First-principles data

Calculations on TiGe2SiO8 (#65) with GGA-PBEsol yield a CBM effective mass of 1.25 m0.
Calculations on Al5Co4Mn (#123) with PBEsol+DMFT yield a largest long-lived d-shell local moment in the paramagnetic state of 1.994 Bohr magnetons and a largest instantaneous d-electron local moment of 2.594 Bohr magnetons.
With HSE, we obtain for In2HgPt3 (#123) ((001) plane strained biaxially by +4.5%) a N(E) within ~0.2 eV of EF of 0.318 states/eV per atom.
With r²SCAN, we obtain for Ir3Co4Rh (P4mm) (remark: doubtful) a formation energy from the elements of 0.03 eV per atom.
Calculations on InSc2Al4N7 (R3m) (+2% biaxial strain in the (0001) plane) with GGA-PBEsol yield a calculated min. direct gap of 1.586 eV.
Calculations on Cu4SrBa3O8 (#8) ((010) plane strained biaxially by +3%) with MACE-MPA-0 (machine-learned potential) yield a mean atomic volume of 17.1 Å^3/atom.
Calculations on Bi2CdS4 (#12) with HSE yield a CBM effective mass of 0.30 m0.
Calculations on Ge7Si2C (#160) with GFN1-xTB (tight binding) yield a N(E) within ~0.2 eV of EF of 0.099 states/eV per atom.
Calculations on β-ZrSi (#63) (-3% uniaxial deformation along [001], cell otherwise fixed) with OFR2 yield a N(E) within ~0.2 eV of EF of 0.259 states/eV per atom and an average Fermi velocity of 5.154 10⁵ m/s.
In the lab, PtCr (P4/mmm) shows an ordered moment of 2.24 μB (for Cr, neutron diffraction). With BEEF-vdW, we obtain for PtCr (#51) a N(E) within ~0.4 eV of EF of 1.104 states/eV per atom and a highest spin moment of any atom of 2.479 Bohr magnetons.
With MACE-MPA-0 (machine-learned potential), we obtain for In2ScS4 (#74) (+3% [100]/[001] shear strain) a strain energy of 1.243 meV per atom and a tangential stress of 0.561 GPa.
Calculations on Sc2LuYO6 (#164) with MACE-MPA-0 (machine-learned potential) yield a mean atomic volume of 13.5 Å^3/atom.